Computed values

LDA run on NiCoPd3Al (space group P-6m2) (remark: doubtful: it includes the strain energy of another functional's geometry) finished: formation energy = -0.21 eV/atom
HSE06 run on Ba2BiTaO6 (space group C2/m), -3% biaxial strain in the (010) plane finished: average volume per atom = 15.1 Å3/atom
HSE06 run on germania (space group P21/c), on the lattice of TiO2 finished: calculated electronic band gap = 3.06 eV [experiment: unstrained GeO2 (rutile, P42/mnm): band gap 4.68 eV (10 K, optical absorption)]
rSCAN run on Ca2AuO2I (space group R-3m), +1.5% biaxial strain in the (10-10) plane finished: calculated electronic band gap = 2.57 eV
PBEsol run on LaPdO4 (space group P-1) finished: formation energy = -1.54 eV/atom
HSE06 run on YBiO2Se (space group Cmcm), +2.4% biaxial strain in the (100) plane, other dimensions held finished: calculated electronic band gap = 2.08 eV
LDA+U run on GdPdGa (space group P-62m) finished: density of electronic states g(E) within roughly 0.2 eV on either side of the Fermi level = 0.654 states/eV per atom, spin polarization around the Fermi energy = 4.46 %, maximum local spin moment = 6.947 μB
SevenNet-0 (machine-learned potential) run on Mg2GePbP4 (space group I-4) finished: average volume per atom = 25.2 Å3/atom
PBEsol run on GeSiO4 (space group C2221), +1.5% biaxial strain in the (010) plane (remark: without LO-TO splitting) finished: maximum zone-center phonon frequency (no LO-TO splitting) = 1099 cm⁻¹
MACE-MPA-0 (machine-learned potential) run on chromium aluminum carbide (space group R3m) finished: average volume per atom = 11.1 Å3/atom
vdW-DF2 run on Ti2PdNi3Al2 (space group P3m1), -2% uniaxial strain along [1-100] finished: density of electronic states g(E) within roughly 0.2 eV on either side of the Fermi level = 0.737 states/eV per atom
HSE06+D3 run on C30H36Br2N2O4 (space group P-1) finished: calculated smallest direct gap = 2.694 eV
HSE06+D3(BJ) run on C5H6IN3O2 (space group P212121), at 1 GPa finished: calculated electronic band gap = 2.57 eV [experiment: C5H6IN3O2 (P212121) at ambient pressure: optical gap 2.53 eV (UV-Vis transmission cutoff)]
PBEsol+DMFT run on La3Fe2O7 (space group I4/mmm) finished: calculated electronic band gap = 0.00 eV
PBEsol run on Co2AgNi (space group P4/mmm) finished: ρ = 9.861 g/cm3, mean nearest-neighbor separation = 2.529 angstrom, unit-cell parameter a = 3.577 angstrom, lattice parameter c = 3.744 angstrom, ⟨d_NN⟩ (Ag site, 12-fold coordination) = 2.569 angstrom
SevenNet-0 (machine-learned potential) run on CaCoRuGe2 (space group F222), F222 order finished: VRH shear modulus G = 30.73 GPa, Hill Young's modulus E_H = 82.97 GPa, maximum zone-centre phonon frequency ω_max of the modelled cell = 258.0 cm⁻¹, ΔE vs. I-4m2 order = 0.534 meV/atom, Poisson's ratio (Hill) = 0.350, longitudinal sound speed in the polycrystalline material = 4.521 km s⁻¹
r2SCAN run on V2MoGe (space group Ama2) finished: average volume per atom = 13.9 Å3/atom
r2SCAN+D3(BJ) run on GeCl2F2 (space group Fdd2) finished: ρ = 2.594 g/cm3, mean nearest-neighbor separation = 1.865 angstrom, lattice parameter b = 14.60 angstrom, lattice parameter c = 6.221 angstrom, ⟨d_NN⟩ (Ge site, 2-fold coordination) = 1.718 angstrom
LDA run on barium metaniobate (space group Pmma) finished: calculated electronic band gap = 1.85 eV [experiment: BaNb2O6 (C2221): band gap 3.84 eV (powder, diffuse reflectance)]
LDA run on InAlSbAs (space group P3m1) finished: VRH shear modulus G = 28.92 GPa, Hill Young's modulus E_H = 74.33 GPa, elastic stiffness constant C11 = 99.93 GPa, elastic stiffness constant C12 = 41.18 GPa, elastic stiffness constant C13 = 29.36 GPa, elastic stiffness constant C33 = 119.0 GPa
r2SCAN run on tetragonal perovskite strontium stannate, at 1.5 GPa finished: median optical transition energy = 9.642 eV
r2SCAN run on CuAu-ordered InGaP2 (space group P-4m2) finished: CBM effective mass = 0.11 m_0 [experiment: InGaP2 (alloy, F-43m): electron mass 0.092 m_e (film, optically detected cyclotron resonance)]
GW (G₀W₀@HSE06) run on Ba2SBr2 (space group R-3m), on the lattice of Pb2SBr2 finished: calculated smallest direct gap = 4.912 eV
MACE-MPA-0 (machine-learned potential) run on In2CS (space group I-42d), +1.5% uniaxial strain along [110] finished: energy difference ΔE with respect to the unstrained lattice = 0.946 meV/atom, axial stress under uniaxial loading (tensile positive) = 0.953 GPa